Calculated properties

magnesium orthogermanate (Mg$_{2}$GeO$_{4}$) [C2/m] / MACE-MPA-0+D3(BJ) (machine-learned potential) / average volume per atom 10.0 Å³/atom; vs experiment: Mg2GeO4 (Fd-3m): volume = 10.01 Å³/atom (diffraction)